Simulation summary

compound	space group	case	functional	remark	result	lab value
GaIn2Te3	No. 164	Sn incorporated on the In sublattice, x_Sn = 25%	r²SCAN	-	lattice constant a 4.359 Å; lattice constant c 10.62 Å; mean distance from the doped site to its 6 nearest neighbours 3.152 Å; change in volume per atom 1.532 %	-
MnFePdNi	P4mm	-	PW91	-	calculated band gap 0.00 eV	-
NbGaO4(100) surface	No. 119	7.6 Å thin film	SevenNet-0 (machine-learned potential)	-	surface energy 0.45 J/m²	-
h-RuZrP	-	-	GGA-PBE	-	density 8.045 g/cm³; mean distance to the nearest neighbour 2.551 Å; lattice constant a 6.469 Å; lattice constant c 3.815 Å; mean distance from Zr to its 11 nearest neighbours 2.862 Å	a = 6.459, c = 3.778 Å (powder X-ray diffraction)
NiPtHf2Ge2	No. 160	Al incorporated on the Ge sublattice (4-fold site), 1 of 8 replaced	GGA-PBEsol	-	lattice constant a 4.199 Å; lattice constant c 20.78 Å; mean distance from the doped site to its 4 nearest neighbours 2.571 Å; change in volume per atom 0.370 %	-
BiZnCaF(100) surface	No. 129	4.2 Å thin film	LDA	doubtful: the gap is so narrow that the bands may be crossed or inverted	calculated smallest direct gap 0.135 eV	-
Sc2Pt3Si2	Pbam	(010) surface, 13.0 Å film	r2SCAN+rVV10	doubtful: it includes the strain energy of another functional's geometry	surface energy 2.19 J/m²	-
ordered NbAs0.5P0.5(100) surface	No. 44	10.0 Å thin film	LDA	-	density of states within about 0.2 eV of the Fermi level 0.596 states/eV per atom	-
Cd3Zn2MgO6	No. 8	-	GGA-PBE	-	volume 14.4 Å³ per atom	-
SrMgScCd	-	(110) film, about 8 Å thick	GGA-PBE	-	calculated band gap 0.00 eV	-
Cu2NI(100) surface	No. 5	4.7 Å thin film	GGA-PBEsol	-	mean distance to the nearest neighbour 1.925 Å; distance between the film's outermost nuclei 4.745 Å; shortest distance between two atoms 1.761 Å	-
C11b NbSi2	-	neutral missing Nb atom, 27-atom host supercell, Si-rich regime	PET-OMat-S (machine-learned potential)	-	formation energy 3.03 eV	-